DFT results

Crystal, Symmetry, Case, Theory, Remark, Calculated electronic band gap [eV], observed
VCu2, I4/mmm, "(001) surface, 11.3 Å film", hybrid DFT (HSE06), -, 0.0, -
WTiO4, P21212, "(010) surface, 9.9 Å film", hybrid DFT (HSE06), -, 1.3, -
SrSbAsO6 (11-20), "P312, no. 149", 5.1 Å film, DFT (r2SCAN), -, 3.4, -
Y2ScRh3, -, "(010)-oriented film, about 14 Å thick ({110} on the underlying cubic axes), with Pt for the outermost Rh", HISS+SOC, -, 0.0, -
Pd4Ag (110), "Immm, no. 71", 9.0 Å film, HISS, -, 0.0, -
HfZr4C5 (110), "I4/mmm, no. 139", 7.0 Å film, DFT (r2SCAN), -, 0.0, -
Ba2IrO4 (100), "I4/mmm, no. 139", 6.0 Å film, DFT-LDA, -, 0.0, "Ba2IrO4 (I4/mmm): band gap 0.11 eV (film, 295 K, optical absorption edge)"
BaPb3Se3S, I4/mmm, -, hybrid DFT (HSE06), -, 1.4, -
SnGeSe4, "P21/m, no. 11", -, HSE06+D3, -, 0.9, -
BaCaSn, -, "(001)-oriented film, about 10 Å thick", DFT (r2SCAN), -, 0.5, -
Cu2HgSiS4, Pmn21, -, hybrid DFT (HSE06), -, 1.7, -
MgZn3STe3, Pm, -, hybrid DFT (HSE06), -, 1.5, -
Nb4VIr5 (110), "P4/mmm, no. 123", 8.0 Å film, hybrid DFT (HSE06), -, 0.0, -
Ti3Rh2Pd (101), "P4/mmm, no. 123", 11.2 Å film, rMS-RPBEl, -, 0.0, -
CrIr5, -, "(10-10)-oriented film, about 12 Å thick ({11-20} on the underlying hexagonal axes)", HSE12s, -, 0.0, -
RbHS (010), "P21/m, no. 11", 15.1 Å film, GW (G0W0@r²SCAN), doubtful, 5.9, -
VMo2 (001), "I4/mmm, no. 139", 13.8 Å film, HISS, -, 0.0, -
Y2Ni2Sn, -, "(100)-oriented film, about 7 Å thick (on the ordered crystal's own axes), with Cu for the outermost Ni", BEEF-vdW, -, 0.0, -
CaLa2Zn (110), "P4mm, no. 99", 12.9 Å film, DFT (PBEsol), -, 0.0, -
MnAsS4, "C2/m, no. 12", "atomically thin sheet, 2 layers", DFT-LDA, -, 0.0, -
BaNi2SnSb, "P4/nmm, no. 129", -, r²SCAN+rVV10, -, 0.0, -
Mg2TiO4, "P-1, no. 2", -, DFT (r2SCAN), -, 3.1, -
VSn (10-11), "P6/mmm, no. 191", 7.6 Å film, HISS, -, 0.0, -
WRh3Al2, -, "(101)-oriented film, about 11 Å thick ({301} on the underlying tetragonal axes), with Co for the outermost Al", DFT (PBEsol), -, 0.0, -